Computed values

compound	symmetry	system	experiment	method	result
spinel cadmium indate	Fd-3m, cubic	+2.4% biaxial strain in the (001) plane, other dimensions held	-	DFT (PBE)	E(ε) − E(0) 12.68 meV/atom; average of the two in-plane principal stresses (tension taken as positive) 5.827 GPa
TiRu3O8	C2/m	-3% uniaxial strain along [001]	-	MACE-MPA-0 (machine-learned potential)	E(ε) − E(0) 2.878 meV/atom; σ_uniaxial (tensile > 0) -2.711 GPa
ordered W0.25Mo0.75S2	Pmm2, orthorhombic	-	-	PBE0@PBE	theoretical minimum direct energy gap 2.600 eV
C54 titanium disilicide	-	+2% biaxial strain in the (001) plane	unstrained TiSi2 (Fddd): volume 14.14 Å³/atom (diffraction)	BLYP	V/N 15.6 A^3/atom
AgCuIn	P3m1, trigonal	-	-	DFT-LDA	density of states within about 0.2 eV of the Fermi energy 0.278 states/eV per atom
Ni2InAs	Pmn21	-	-	DFT (PBE)	formation energy from the elements -0.24 eV/atom
ordered ZnS0.625Se0.375	P3m1, trigonal	+2% uniaxial strain along [1-100], other dimensions held	-	DFT-LDA	theoretical minimum direct energy gap 1.145 eV
ordered AlP0.5Sb0.5	R3m, rhombohedral	at 2 GPa	-	SevenNet-l3i5+D3(BJ) (machine-learned potential)	lowest zone-center optical phonon frequency (negative if imaginary) 72.15 1/cm
IrPt3Si4	Pm, monoclinic	-	-	DFT (PBE)	density of states within about 0.2 eV of the Fermi energy 0.244 states/eV per atom; G_Hill 79.23 GPa; E_Hill 208.6 GPa; ν_VRH 0.317; longitudinal acoustic velocity (polycrystalline average) 4.911 km s⁻¹; transverse elastic wave velocity in the polycrystal 2.544 km s⁻¹
GaSbSeTe2	R3m, rhombohedral	-	-	DFT-LDA	formation energy from the elements -0.20 eV/atom
Re3C	Cmcm, orthorhombic	-	-	r2SCAN meta-GGA	density of states within about 0.2 eV of the Fermi energy 0.250 states/eV per atom
Ag2CuAl2	R3m, rhombohedral	-	-	LAK	theoretical band gap 0.00 eV
Sr4CuCrO6	Cmcm, orthorhombic	-	-	PBE+U	V/N 15.6 A^3/atom
TiMo	R-3m, rhombohedral	-	-	r2SCAN meta-GGA	density of states within about 0.2 eV of the Fermi energy 1.151 states/eV per atom; Fermi-surface average of v_F 4.196 10⁵ m/s; relative total energy (Cmmm phase taken as zero) 271.7 meV/atom
ZrTaSi2	P4/mmm, tetragonal	-	-	DFT-LDA	formation energy from the elements -0.40 eV/atom
Na2LiInP2	P-4m2, tetragonal	-	-	PET-OMAD-S (machine-learned potential)	formation energy from the elements -0.48 eV/atom